Crystal	Space group	expt.	Method	Volume [Å³/atom]
GaPd12Y3	#123	-	r²SCAN	16.6
SnY6S4	#63	-	r²SCAN	23.5
Bi2Na3SbTe6	#12	-	r2SCAN+rVV10	31.9
half-Heusler PbAuDy	-	volume = 25.38 Å³/atom (diffraction)	r²SCAN	25.9
Sc5Ni4Rh	P4/mmm	-	r²SCAN	15.8
antifluorite K2Se	Fm-3m	volume = 37.69 Å³/atom (diffraction)	r2SCAN+rVV10	37.0
CdH2I2	#140	-	r2SCAN+rVV10	27.1
Ca2LaAg2	P4/mbm	-	r²SCAN	29.4
GaNi4P	#26	-	r²SCAN	11.4
UNa7S6	#146	-	r²SCAN	24.0
CsCo2As2	I4/mmm	-	r²SCAN	21.5
InAg2LiCl6	#146	-	r²SCAN	22.7
PtPd15Ni4	#123	-	r²SCAN	14.3
C6H10Cl4N2Pt	P21/c	volume = 13.30 Å³/atom (100 K, diffraction)	r2SCAN+rVV10	12.9
PdMnHf4	#123	-	r²SCAN	19.6
LaPt2GaSi	P4/nmm	-	r²SCAN	18.9
Ga6Fe6La	#71	-	r²SCAN	14.8
Cr3GaS6	#156	-	r²SCAN	18.4
Zn4RuTi	#216	-	r²SCAN	13.6
ZrGaCuTe3	#11	-	r2SCAN+rVV10	26.5
ordered BaPt3In0.5Al0.5	#166	-	r²SCAN	23.0
Re2Fe2Ca3O12	#1	-	r2SCAN+U	11.9
gamma-Sb2O3	-	Sb2O3 (Fd-3m): volume = 17.10 Å³/atom (diffraction)	r²SCAN	17.3
NdBiI6	C2	-	r2SCAN+rVV10	44.3